{"compound": "Sn4Te10V", "space_group": "P-3m1", "system": "-3% [11-20] uniaxial strain", "method": "HISS", "calculated band gap Eg [eV]": 0.00}
{"compound": "CoRuCu10", "space_group": "Cm", "system": "Imm2 order", "method": "r2SCAN meta-GGA", "near-Fermi-level density of states (DOS, window half-width ≈ 0.4 eV) [states/eV per atom]": 0.502, "spin polarization near the Fermi level [%]": -15.98, "largest local magnetic moment (spin contribution) [μ_B]": 1.957}
{"compound": "Ca2TaO4", "space_group": "I4/mmm", "method": "r2SCAN meta-GGA", "volume per atom [A^3/atom]": 13.5}
{"compound": "PtPd3Ni4", "space_group": "I4/mmm", "method": "EAM (force field)", "volume per atom [A^3/atom]": 12.9}
{"compound": "CdNi3", "space_group": "Pmm2", "system": "constrained to the Ni3Ag lattice", "method": "HSEsol", "net magnetization [μB/atom]": 0.52}
{"compound": "CoGeLa", "space_group": "P4/nmm", "system": "spins antiparallel between neighbouring (110) planes", "method": "HSE06 hybrid DFT", "remark": "doubtful: it includes the strain energy of another functional's geometry", "energy relative to the ferromagnetically initialized state [meV per Co atom]": -30.53}
{"compound": "N3VZr2", "space_group": "Immm", "system": "+1% uniaxial deformation along [100], cell otherwise fixed", "method": "r2SCAN meta-GGA", "calculated band gap Eg [eV]": 0.00}
{"compound": "AsCl5", "space_group": "P63/mmc", "method": "r2SCAN+D3(BJ)", "conduction-band effective mass [m_e]": 0.46}
{"compound": "Al4Co5", "space_group": "I4/mmm", "method": "GAM", "formation energy per atom [eV atom⁻¹]": -0.26}
{"compound": "LiNa2SbSe4", "space_group": "I-4", "method": "HSE06+BSE", "lowest direct exciton binding energy [eV]": 0.590}
{"compound": "Li4OBr2", "space_group": "I4/mmm", "system": "+2% biaxial strain in the (110) plane", "method": "r2SCAN-L", "remark": "doubtful: the differences between the cells may be largely numerical noise or rounding", "elastic strain energy [meV/atom]": 1.523}
{"compound": "Se6TeV2", "space_group": "C2/m", "method": "rev-vdW-DF2", "near-Fermi-level density of states (DOS, window half-width ≈ 0.2 eV) [states/eV per atom]": 0.600, "spin polarization near the Fermi level [%]": 12.56, "largest local magnetic moment (spin contribution) [μ_B]": 0.608}
{"compound": "ordered Na0.8Li0.2I", "space_group": "R-3m", "method": "DFT (PBEsol)", "hole effective mass mh* harmonically averaged over directions [m_e]": 0.816}
{"compound": "HfN3Ti2", "space_group": "P21/m", "method": "MACE-MPA-0 (machine-learned potential)", "lowest Γ-point phonon frequency excluding acoustic modes (imaginary reported as negative) [cm^-1]": 99.87}
{"compound": "Al2TiO5", "space_group": "Pnnm", "system": "at 10 GPa", "method": "DD-PBE0", "calculated smallest direct gap [eV]": 6.750}
{"compound": "ordered In0.375Ga0.5Al0.125N", "space_group": "Pm", "method": "TASK", "hole effective mass mh* harmonically averaged over directions [m_e]": 0.501, "median optical transition energy [eV]": 8.207}
{"compound": "Mn2RhSe4", "space_group": "C2/m", "system": "collinear up-up-down state", "method": "HSE06 hybrid DFT", "largest local magnetic moment (spin contribution) [μ_B]": 3.991}
{"compound": "Cr2Mn3V", "space_group": "P4/mmm", "system": "shear strain of +3.38% between the [001] and [110] directions", "method": "optB88-vdW", "calculated band gap Eg [eV]": 0.00}
{"compound": "CoFe5Ni", "space_group": "R3m", "system": "+4.5% equibiaxial strain in (10-10), other strain components zero", "method": "r2SCAN meta-GGA", "near-Fermi-level density of states (DOS, window half-width ≈ 0.2 eV) [states/eV per atom]": 0.841, "spin polarization near the Fermi level [%]": -68.94, "largest local magnetic moment (spin contribution) [μ_B]": 2.838}
{"compound": "FeKSe2", "space_group": "C2/c", "system": "(001)-plane biaxial strain: -1.5%", "method": "r2SCAN meta-GGA", "conduction-band effective mass [m_e]": 3.01}
{"compound": "RbSc2Se4Tl", "space_group": "P-6m2", "method": "PET-OMAD-S (machine-learned potential)", "bulk modulus B0 [GPa]": 44}
{"compound": "GaSb2Se", "space_group": "R3m", "method": "r2SCAN meta-GGA", "remark": "doubtful: it relaxed to a cell whose proportions differ from the given one's by over 8%", "formation energy per atom [eV atom⁻¹]": -0.17}
{"compound": "AgIn2LiSe4", "space_group": "I-4", "system": "(100)-plane biaxial strain: +2%", "method": "DFT-LDA", "conduction-band effective mass [m_e]": 0.10}
{"compound": "C4N5S3", "space_group": "P-1", "system": "at 2 GPa", "method": "r2SCAN+D3(BJ)-ATM", "volume per atom [A^3/atom]": 12.5, "observed": "C4N5S3 (P-1) at ambient pressure: volume 14.26 Å³/atom (293 K, diffraction)"}